PBEsol gives NiWO4 (P2/c) (+1% biaxial strain in the (001) plane) (remark: not the ground state) a maximum spin magnetic moment on a single atom of 1.536 Bohr magnetons, a strain-induced change in total energy of 1.832 meV atom⁻¹ and a mean in-plane stress σ$_∥$ (positive = tensile) of 2.801 GPa. In experiments on NiWO4 (P2/c), the ordered moment is 2.25 μB (for Ni, by neutron diffraction, on a single crystal).
RPA@r2SCAN predicts that GaAsO$_3$ (R3m) has a formation enthalpy of -1.7 eV per atom.
r2SCAN predicts that RhGaS (Pmn2$_1$) (+2% strain applied along the [010] axis) (remark: without LO-TO splitting) has a highest phonon wavenumber at q = 0 (without LO–TO splitting) of 392 cm⁻¹.
MS0 gives Rb$_2$CsIrO$_6$ (Fm$\bar{3}$m) a volume per atom of 21 Å³/atom.
LDA predicts that BaCuIn (P$\bar{6}$m2) has an electronic density of states near the Fermi level (within about 0.2 eV) of 0.666 states/eV per atom, an average Fermi velocity of 5.222 10⁵ m/s, a Hill shear modulus of 13.43 GPa, a VRH Young's modulus of 36.61 GPa, an elastic stiffness c11 of 68.88 GPa and an elastic stiffness c12 of 48.08 GPa.
WC predicts that SrCa$_2$Ga$_2$As$_4$ (C2/m) (remark: doubtful: it includes the strain energy of another functional's geometry) has a formation enthalpy of -0.9 eV per atom.
SevenNet-l3i5 (machine-learned potential) gives Rb$_2$NaLiS$_2$ (P$\bar{4}$m2) a volume per atom of 27 Å³/atom.
r2SCAN+rVV10 gives AlScIrPt (F$\bar{4}$3m) (lattice parameters set to MgScIrPt values) an electronic density of states near the Fermi level (within about 0.2 eV) of 0.568 states/eV per atom, an average Fermi velocity of 5.367 10⁵ m/s, an intraband plasma frequency ω$_p$ (isotropic average) of 5.834 eV and a direction-averaged ρλ of 9.500 10⁻¹⁶ Ω m².